Measurements on ScCuSe2 (trigonal, P-3) find a density of 5.39 g/cm³ (X-ray). DFT-HSE06 gives ScCuSe2 (P-3m1) a lattice constant a of 3.816 Å, a lattice constant c of 6.186 Å, a density of 5.670 g/cm³ and a mean distance to the nearest neighbour of 2.683 Å.
r2SCAN+rVV10 gives Hf3Pt2SSe9 (P3m1, trigonal) (+0.5% strain applied along the [1-100] axis) a lattice constant a of 3.731 Å, a lattice constant c of 29.52 Å, a density of 7.807 g/cm³, a mean distance to the nearest neighbour of 2.588 Å, a shortest distance from Hf to its first shell of neighbours of 2.550 Å and a longest distance from Hf to its first shell of neighbours of 2.680 Å.
DFT-r2SCAN predicts that Ag2GaAlO4 (I-4, tetragonal) has a lattice constant a of 5.043 Å, a lattice constant c of 8.233 Å, a density of 5.972 g/cm³, a mean distance to the nearest neighbour of 1.929 Å and a mean distance from Ag to its 4 nearest neighbours of 2.390 Å.
DFT-r2SCAN gives Mg2Ni3In (R-3m, rhombohedral) a lattice constant a of 5.046 Å, a lattice constant c of 12.27 Å, a density of 6.252 g/cm³ and a mean distance to the nearest neighbour of 2.635 Å.
DFT-r2SCAN gives CsIrTe2 (R-3m) (+2.25% uniaxial strain along [0001]) a lattice constant a of 4.143 Å, a lattice constant c of 25.38 Å, a density of 7.661 g/cm³, a mean distance to the nearest neighbour of 2.984 Å, a shortest distance from Ir to its first shell of neighbours of 2.712 Å and a longest distance from Ir to its first shell of neighbours of 2.712 Å.
DFT-r2SCAN gives Ir5Pt (P4/mmm, tetragonal) a lattice constant a of 2.726 Å, a lattice constant c of 11.61 Å, a density of 22.24 g/cm³, a mean distance to the nearest neighbour of 2.698 Å and a mean distance from Pt to its 12 nearest neighbours of 2.765 Å.
DFT-PBEsol predicts that KYTe2 (R-3m, rhombohedral) has a lattice constant a of 4.420 Å, a lattice constant c of 24.34 Å, a density of 4.636 g/cm³, a mean distance to the nearest neighbour of 3.170 Å and a mean distance from Y to its 6 nearest neighbours of 3.070 Å.
DFT-PBEsol gives GdSnO (P4/nmm, tetragonal) a lattice constant a of 3.934 Å, a lattice constant c of 7.847 Å, a density of 7.983 g/cm³ and a mean distance to the nearest neighbour of 2.520 Å.
DFT-r2SCAN gives GaAlS3 (Cc, monoclinic) (+1% strain applied along the [001] axis) a lattice constant a of 11.30 Å, a lattice constant b of 6.458 Å, a lattice constant c of 7.109 Å, a density of 2.904 g/cm³, a mean distance to the nearest neighbour of 2.233 Å and a shortest distance from S to its first shell of neighbours of 2.185 Å.
DFT-HSE06 gives B2NAs (P-4m2, tetragonal) (-0.8% strain applied along the [001] axis) a lattice constant a of 2.976 Å, a lattice constant c of 4.233 Å, a density of 4.895 g/cm³, a mean distance to the nearest neighbour of 1.770 Å, a shortest distance from N to its first shell of neighbours of 1.704 Å and a longest distance from N to its first shell of neighbours of 1.704 Å.
DFT-r2SCAN gives Al3PAs2 (P3m1, trigonal) a lattice constant a of 3.965 Å, a lattice constant c of 9.714 Å, a density of 3.287 g/cm³, a mean distance to the nearest neighbour of 2.412 Å, a shortest distance from P to its first shell of neighbours of 2.372 Å and a longest distance from P to its first shell of neighbours of 2.407 Å.
As measured, SrBi2O4 (C2/m) has a = 19.301, b = 4.356, c = 6.105 Å (X-ray powder diffraction, on the paper's own axes). As measured, unstrained SrBi2O4 (C2/m) has a density of 7.392 g/cm³ (from XRD lattice parameters). r2SCAN+D3(BJ) predicts that SrBi2O4 (C2/m) (-2% uniaxial strain along [001]) has a lattice constant a of 19.34 Å, a lattice constant b of 4.337 Å, a lattice constant c of 5.916 Å, a density of 7.635 g/cm³, a mean distance to the nearest neighbour of 2.125 Å and a shortest distance from Bi to its first shell of neighbours of 2.011 Å.